DFT results

According to DFT-PBEsol, YCo2B2 (I4/mmm) has a formation energy of -0.6 eV atom⁻¹. At the DFT-r2SCAN level, Ti2Ir2SiGe (P21/m) (at 8 GPa) shows an a-axis lattice constant of 6.183 Å, a cell parameter along the b axis of 3.845 Å, a unit-cell parameter c of 7.239 Å, a volumetric mass density of 11.21 g/cc, an average nearest-neighbour interatomic distance of 2.458 Å and an average of the 12 shortest interatomic distances from the Ir site of 2.724 Å. At the r²SCAN+SOC level, Ag3Ta (Fm-3m, cubic) shows an average DOS within approximately ±0.2 eV of the Fermi level of 0.435 states/eV per atom and a mean Fermi speed of 4.273 10⁵ m/s. According to OFR2, WC-type BRu (-1.6% [11-20] uniaxial strain) has an average DOS within approximately ±0.2 eV of the Fermi level of 0.266 states/eV per atom, a mean Fermi speed of 6.787 10⁵ m/s, a strain-induced change in total energy of 4.028 meV/atom and a longitudinal stress in uniaxial tension (+) or compression (−) of -8.027 GPa. According to HSE06+D3, octahydridosilsesquioxane (H2O3Si2) has an a-axis lattice constant of 9.059 Å, a unit-cell parameter c of 15.18 Å, a volumetric mass density of 1.961 g/cc and an average nearest-neighbour interatomic distance of 1.528 Å. In experiments on it, a = 9.053, c = 15.149 Å (29 K, diffraction) and the density is 1.88 g/cm³ (293 K). At the rVV10 level, C6H12Te2 (P-1) shows a volume of 11 A^3/atom. According to HSEsol, HLaSe (P-6m2, hexagonal) (same cell size and shape as LuSeH) has a calculated electronic band gap of 2.6 eV. At the DFT-PBEsol level, Mg3Hg4Se7 (R3m) (R3m order with 14% unlike pairs) shows a volume of 28 A^3/atom. According to MACE-MPA-0 (machine-learned potential), NaRbSe2Zn (C2/c, monoclinic) has a lowest ω_opt(Γ) (< 0 if imaginary) of 32.19 cm⁻¹. At the PET-OMat-S (machine-learned potential) level, beta-Si3N4 (P63/m) (-2.4% uniaxial strain along [0001]) shows a strain-induced change in total energy of 9.338 meV/atom and a longitudinal stress in uniaxial tension (+) or compression (−) of -11.98 GPa. At the DFT-r2SCAN level, O8SiY4 (C2/m, monoclinic) shows a distance from yttrium to the closest atom in its first coordination shell of 2.127 Å and a maximum distance from Y to its first-shell neighbors of 2.523 Å. According to DD-RSH-CAM, BrI2Na3 (Cm, monoclinic) (Cm-type order, 50% pairs of dissimilar atoms) has a calculated electronic band gap of 6.5 eV. According to DFT-PBEsol, SiSrZn (P-6m2, hexagonal) has a compression modulus of 55 GPa. According to DFT-HSE06, LaPdSb2 (P4/nmm, tetragonal) has a volume of 26 A^3/atom. According to DFT-HSE06, Y2ScGaN4 (Cmmm) (on the lattice of Y2ScInN4) has a calculated electronic band gap of 1.7 eV. According to DFT-HSE06, ZnHg2SSe2 (P3m1) (at 1.5 GPa) has an average DOS within approximately ±0.2 eV of the Fermi level of 0.293 states/eV per atom.